Simulation summary

| compound | symmetry | case | measured | functional | result |
|---|---|---|---|---|---|
| TaNbMo2As4 | Pm | -3.6% biaxial strain in the (001) plane, other dimensions held | - | DFT-PBEsol | electronic density of states near the Fermi level (within about 0.2 eV) 0.539 states/eV per atom |
| TaMoSeTe3 | - | sheet | - | DFT-PBEsol | electronic density of states near the Fermi level (within about 0.2 eV) 0.646 states/eV per atom |
| HfSeTe | P-3m1 | - | - | DFT-PBE | electronic density of states near the Fermi level (within about 0.2 eV) 0.222 states/eV per atom |
| RuCo₂NiSi₄ | R-3m | - | - | WC | electronic density of states near the Fermi level (within about 0.2 eV) 0.390 states/eV per atom |
| PtSTe | P-6m2 | on the lattice of TaSTe | - | DFT (LDA) | electronic density of states near the Fermi level (within about 0.2 eV) 0.626 states/eV per atom |
| RuB₄ | Pnnm | at 4 GPa | - | DFT-PBE | electronic density of states near the Fermi level (within about 0.2 eV) 0.244 states/eV per atom |
| NiAl₃ | Cmmm | - | - | DFT-PBE | electronic density of states near the Fermi level (within about 0.2 eV) 0.411 states/eV per atom; intraband plasma frequency ω_p (isotropic average) 6.593 eV; orientationally averaged ρλ figure of merit 8.990 10⁻¹⁶ Ω m² |
| TaNbSe₂Te₂ | P3m1 | - | - | DFT (r2SCAN) | electronic density of states near the Fermi level (within about 0.2 eV) 0.890 states/eV per atom |
| IrPt₃GeSi₃ | R3 | at 4.5 GPa | - | revPBE | electronic density of states near the Fermi level (within about 0.2 eV) 0.255 states/eV per atom |
| Fe₃Ni₄ | C2/m | -3% biaxial strain in the (100) plane | - | DFT-PBE | electronic density of states near the Fermi level (within about 0.2 eV) 0.957 states/eV per atom; spin polarization around the Fermi energy -62.72 %; maximum local spin moment 2.613 μ_B; strain-induced change in total energy 20.08 meV atom⁻¹; average in-plane stress (tensile positive) -10.12 GPa |
| Fe₃Co₂Ni | P-3m1 | - | - | DFT-PBE | electronic density of states near the Fermi level (within about 0.2 eV) 1.237 states/eV per atom; spin polarization around the Fermi energy -75.22 %; maximum local spin moment 2.789 μ_B |
| Hf₃TiN₄ | Cmmm | +1% biaxial strain in the (100) plane | - | DFT (r2SCAN) | electronic density of states near the Fermi level (within about 0.2 eV) 0.354 states/eV per atom; strain-induced change in total energy 3.599 meV atom⁻¹; average in-plane stress (tensile positive) 5.446 GPa |
| Ag₂PtO₂ | R-3m | - | - | RPBE | electronic density of states near the Fermi level (within about 0.2 eV) 0.265 states/eV per atom |
| PtIrNi₂Si₄ | Pm | - | - | DFT (r2SCAN) | electronic density of states near the Fermi level (within about 0.2 eV) 0.248 states/eV per atom |
| SnSTe | - | two-dimensional crystal | - | DFT-PBEsol | electronic density of states near the Fermi level (within about 0.2 eV) 0.593 states/eV per atom |
| ZrWSn₂S₄ | P-6m2 | +2.25% biaxial strain in the (0001) plane | - | DFT (LDA) | electronic density of states near the Fermi level (within about 0.2 eV) 0.368 states/eV per atom |
| PtCu₃As₂ | P-4m2 | - | - | DFT (LDA) | electronic density of states near the Fermi level (within about 0.2 eV) 0.377 states/eV per atom |
| ScZrIr4 | F-43m | - | - | DFT-PBEsol | electronic density of states near the Fermi level (within about 0.2 eV) 0.683 states/eV per atom |
| CaCu5-type LaCo₅ | P6/mmm | +2% biaxial strain in the (0001) plane | unstrained LaCo5 (P6/mmm): ordered moment 1.6 μB (for Co, 293 K, time-of-flight neutron powder diffraction) | rVV10 | electronic density of states near the Fermi level (within about 0.2 eV) 1.680 states/eV per atom; spin polarization around the Fermi energy -77.96 %; maximum local spin moment 1.499 μ_B |
| Cu3PAs | Cmme | - | - | DFT-PBE | electronic density of states near the Fermi level (within about 0.2 eV) 0.539 states/eV per atom |
| MnFeNi6 | P4/mmm | +1.6% biaxial strain in the (001) plane | - | WC | electronic density of states near the Fermi level (within about 0.2 eV) 0.735 states/eV per atom; spin polarization around the Fermi energy -40.65 %; maximum local spin moment 3.297 μ_B |
| TiReS₃Se | P3m1 | - | - | SCAN | electronic density of states near the Fermi level (within about 0.2 eV) 0.588 states/eV per atom |
| FeRhO₄ | - | two-dimensional crystal | - | DFT (LDA) | electronic density of states near the Fermi level (within about 0.2 eV) 0.905 states/eV per atom; spin polarization around the Fermi energy -21.52 %; maximum local spin moment 1.751 μ_B |
| TbYAl₄ | P6/mmm | +1.2% biaxial strain in the (11-20) plane | - | DFT-PBEsol | electronic density of states near the Fermi level (within about 0.2 eV) 1.563 states/eV per atom; spin polarization around the Fermi energy -72.76 %; maximum local spin moment 5.955 μ_B; strain-induced change in total energy 2.275 meV atom⁻¹; average in-plane stress (tensile positive) 1.807 GPa |